Compound & Space group & Case & Functional & Result & experiment \\
\hline
AgCuO$_{2}$ & P2$_{1}$/c & - & vdW-DF-cx & volume 11.2 Å³/atom & volume 11.88 Å³/atom (diffraction) \\
Sc4SSeTe4 & Cm & - & HSE06+D3(BJ) & calculated smallest direct gap 1.271 eV; hole mass (harmonic mean over directions) 0.304 m_e & - \\
FeCo3Al2 & P4/mmm & -0.5% uniaxial strain along [001] & PBEsol+SOC & density of states within about 0.2 eV of the Fermi level 0.415 states/eV per atom; largest spin moment on one atom 2.761 μB; largest orbital moment on one atom, in size 0.050 μB & - \\
Ta$_{2}$W$_{3}$Ti$_{2}$ & R$\bar{3}$m & - & r2SCAN & lattice constant a 4.563 Å; lattice constant c 19.22 Å; density 14.50 g/cm³; mean distance to the nearest neighbour 2.718 Å & - \\